Computed values

| Crystal | Symmetry | Case | Theory | Result | measured |
|---|---|---|---|---|---|
| In2SbBi | I-42d | (110) surface, 4.7 Å film | PBEsol | theoretical E<sub>g</sub>^dir 1.191 eV | - |
| Hg<sub>2</sub>Cd<sub>2</sub>STe<sub>3</sub>(010) | Cm | 4.5-Å-thick slab | HSE06 | theoretical E<sub>g</sub>^dir 2.327 eV | - |
| PtSn<sub>4</sub>S<sub>3</sub>Se<sub>7</sub> | Cm | 2D sheet, 1-layer-thick film | HISS | theoretical E<sub>g</sub>^dir 1.915 eV; harmonic average of the effective mass of holes over crystal directions 0.483 m_0 | - |
| BiSeBr | P6<sub>3</sub>mc | 2D sheet, 2-layer | HSE12 | theoretical E<sub>g</sub>^dir 2.301 eV | BiSeBr (Pnma): smallest direct gap 1.54 eV (film, room-temperature photoluminescence peak) |
| perovskite HfCaS<sub>3</sub> | - | - | HSEsol | theoretical E<sub>g</sub>^dir 2.196 eV | - |
| SnCaSr | F-43m | - | WC | theoretical E<sub>g</sub>^dir 0.580 eV | - |
| Al<sub>3</sub>InAsSb<sub>3</sub>(010) | Cm | 6.5-Å-thick slab | HSE06 | theoretical E<sub>g</sub>^dir 0.760 eV | - |
| Pb<sub>4</sub>SSe<sub>2</sub>Te(110) | P4/mmm | 9.2-Å-thick slab | r2SCAN+rVV10 | theoretical E<sub>g</sub>^dir 0.680 eV | - |